DFT results

| formula | symmetry | case | functional | remark | result | lab value |
|---|---|---|---|---|---|---|
| monoclinic MoReS$_8$Ta$_2$ | Cm, No. 8 | - | PET-OMat-S (machine-learned potential) | doubtful: it includes the strain energy of another functional's geometry | mixing energy relative to TaMoS$_4$ and TaReS$_4$ in the Pm structure -17.04 meV atom⁻¹ | - |
| hexagonal Au$_2$Ga$_2$In | P6$_3$/mmc, No. 194 | neutral boron interstitial, 30-atom cell, from the pure elements | GGA-PBEsol | - | energy of formation 2.39 eV | - |
| monoclinic Ge$_4$Ir$_2$NiPd | Pm, No. 6 | - | MACE-MPA-0 (machine-learned potential) | - | mean atomic volume 15.5 Å³ per atom | - |
| FeB-type SiTi | Pnma, No. 62 | - | rev-vdW-DF2 | - | DOS within ~0.2 eV of E$_F$ 0.310 states/eV per atom | - |
| trigonal S$_3$Se$_3$Sn$_2$Ti | P3m1, No. 156 | neutral selenium on the sulfur site (site 2 of 3), 36-atom cell, from the pure elements | r2SCAN+rVV10 | doubtful: it includes the strain energy of another functional's geometry | energy of formation 0.30 eV | - |
| rhombohedral PbS$_2$Sn(10$\bar{1}$0) surface | R$\bar{3}$m, No. 166 | 4.8 Å film | HSE06@PBE | - | electron affinity χ 3.78 eV | - |
| LaIr2Si2 | I4/mmm | (100) surface, 4.1 Å film | GGA-PBE | - | work function φ 4.06 eV | - |
| orthorhombic Ag$_2$AlIn | Pmm2, No. 25 | - | PBE+D3 | - | theoretical E$_g$ 0.00 eV | - |
| trigonal Se$_2$V | P$\bar{3}$m1, No. 164 | - | vdW-DF-cx | not the ground state | DOS within ~0.2 eV of E$_F$ 0.798 states/eV per atom; avg. Fermi velocity v$_F$ 3.044 10⁵ m/s; maximum local spin moment 0.000 μ_B | - |
| Mo4GaSe8 | F-43m | neutral Mo-on-Se antisite (4-fold site), 26-atom cell, from the pure elements | GGA-PBE | doubtful: it includes the strain energy of another functional's geometry | energy of formation 3.82 eV | - |
| monoclinic AlAs$_6$Ga$_3$In$_2$ | Cm, No. 8 | - | rSCAN | - | theoretical E$_g$ 0.69 eV | - |
| trigonal CaMn$_2$Te$_3$ | P$\bar{3}$m1, No. 164 | neutral tellurium vacancy defect (next to 3 Ca and 3 Mn), 24-atom cell, from the pure elements | GGA-PBE | not the ground state; doubtful: it includes the strain energy of another functional's geometry | energy of formation 2.94 eV | - |
| ThCr2Si2-type Co$_2$LaP$_2$(101) surface | I4/mmm, No. 139 | 7.1 Å film | GGA-PBEsol | - | mean NN distance 2.308 angstrom; slab thickness between the outermost nuclei 5.956 angstrom; smallest interatomic separation 2.110 angstrom | - |
| tetragonal HfO$_4$Zr(100) surface | I$\bar{4}$m2, No. 119 | 6.0 Å film | HSE06@PBE | - | electron affinity χ 2.12 eV | - |
| W2Ni3Si | P63/mmc | (10-10) surface, 8.2 Å film | r²SCAN | - | work function φ 4.78 eV | - |
| hexagonal MoN$_2$Ti(11$\bar{2}$0) surface | P$\bar{6}$m2, No. 187 | 4.3 Å film | LDA | - | work function φ 3.85 eV | - |
| orthorhombic Ge$_2$MoSi$_4$W$_2$(100) surface | Fmm2, No. 42 | 6.9 Å film | r²SCAN | - | surface energy 2.15 J/m² | - |
| body-centered cubic Sr | - | - | PET-OMAD-S (machine-learned potential) | - | mean atomic volume 51.1 Å³ per atom | Sr (Fm-3m): volume 56.32 Å³/atom (diffraction) |
| delafossite CoO$_2$Pd(10$\bar{1}$0) surface | R$\bar{3}$m, No. 166 | 4.1 Å film | r²SCAN | - | surface energy 2.16 J/m² | - |
| CaMg4Hf | P-6m2 | yttrium-for-calcium substitution, 16.7% Y substitution | GGA-PBE | - | DOS within ~0.4 eV of E$_F$ 0.996 states/eV per atom | - |
| tetragonal AsBaFe$_2$P | I4mm, No. 107 | - | GGA-PBEsol | - | formation energy per atom -0.77 eV/atom | - |
| trigonal In$_4$SSe$_2$Te | P3m1, No. 156 | neutral selenium on the sulfur site (site 1 of 2), 48-atom cell, from the pure elements | PBE+D3(BJ) | - | energy of formation 0.15 eV | - |
| monoclinic PtSe$_8$Sn$_3$ | C2/m, No. 12 | 2D sheet, 2 layers | PBE0@PBE | - | theoretical smallest valence-to-conduction band gap at the same k-point 2.154 eV | - |
| monoclinic N$_4$OSeSi$_4$ | Cm, No. 8 | neutral nitrogen vacancy defect (site 2 of 2), 30-atom cell, from the pure elements | SevenNet-0+D3(BJ) (machine-learned potential) | - | energy of formation 4.13 eV | - |
| chalcopyrite CuGaSe2 | I-42d | (110) surface, 6.0 Å film | PBE+U | - | ionisation energy 5.79 eV | - |
| wurtzite GaN | P63mc | (10-10) surface, 5.5 Å film | HSE06@PBE | - | ionisation energy 6.62 eV | GaN (P63mc): ionisation energy 7.5 eV (p-type; sum of electron affinity and band gap) |
| trigonal AsGa$_3$PSb | P3m1, No. 156 | substitutional cadmium on the gallium site (next to 1 As and 3 P), 1 in 12 | revPBE | doubtful: it includes the strain energy of another functional's geometry | substitutional energy 0.50 eV | - |
| hexagonal S$_2$V | P6$_3$/mmc, No. 194 | - | SevenNet-0 (machine-learned potential) | doubtful: it includes the strain energy of another functional's geometry | formation energy per atom -0.81 eV/atom | - |
| orthorhombic Ag$_2$BrCl$_3$Na$_2$ | Pmm2, No. 25 | neutral sodium on the silver site (next to 6 Cl), under +2.4% of biaxial strain in the (001) plane (on the ordered crystal's own axes), 32-atom cell, from the pure elements | LDA | doubtful: it includes the strain energy of another functional's geometry | energy of formation -3.10 eV | - |
| B2 TiZn(110) surface | - | 10.9 Å film | LDA | doubtful: it includes the strain energy of another functional's geometry | surface energy 2.26 J/m² | - |
| hexagonal MoNbS$_4$ | P$\bar{6}$m2, No. 187 | substitutional nitrogen on the sulfur site (next to 3 Nb), 1 in 16 | GFN1-xTB (tight binding) | doubtful: it relaxed to a cell whose proportions differ from the given one's by over 8% | DOS within ~0.4 eV of E$_F$ 0.401 states/eV per atom | - |
| orthorhombic LaSe$_3$Y$_2$ | Immm, No. 71 | - | r2SCAN+rVV10 | - | theoretical E$_g$ 0.00 eV | - |